ordered Hf$_{0.5}$Zr$_{0.5}$O$_2$ (010) surface (Pmmn), t$_{film}$ = 7.1 Å | PBEsol | electron affinity: 2.37 eV
hcp Y (0001) surface (P6$_3$/mmc), t$_{film}$ = 11.1 Å | WC (remark: doubtful: it includes the strain energy of another functional's geometry) | surface energy: 1.10 J/m2
α-PbO2-type SnO$_2$ | PBEsol | formation energy: -1.76 eV/atom; vs measured: SnO2 (tetragonal, P42/mnm): formation enthalpy = -581 kJ/mol (293 K)
AlN, C-on-N substitution, +2.4% (0001) epitaxial strain, dopant fraction 1/24 | r2SCAN+D3(BJ)-ATM | substitution energy: 4.73 eV
Ti$_2$MoAl (Fm$\bar{3}$m) | LDA | formation energy: -0.36 eV/atom
wurtzite ZnS (11$\bar{2}$0) surface (P6$_3$mc), t$_{film}$ = 3.8 Å | PBE | ionization energy: 6.34 eV; vs measured: ZnS (phase not stated): ionisation energy = 7.5 eV
LiSrSbS$_3$ (P2$_1$/c) | PBE | lattice constant a: 6.004 Å | lattice constant b: 12.37 Å | lattice constant c: 8.083 Å | density: 3.458 g/cm³ | mean distance to the nearest neighbour: 2.583 Å | β of the conventional cell: 91.03 °; vs measured: a = 5.93, b = 12.326, c = 7.941 Å (single crystal, 296 K, single-crystal X-ray diffraction, on the paper's own axes)
ordered Ge$_{0.5}$Si$_{0.5}$O$_2$ (P$\bar{4}$2$_1$m), Ga-on-Ge substitution, 1/4 substitution | WC (remark: doubtful: it includes the strain energy of another functional's geometry) | substitution energy: 1.09 eV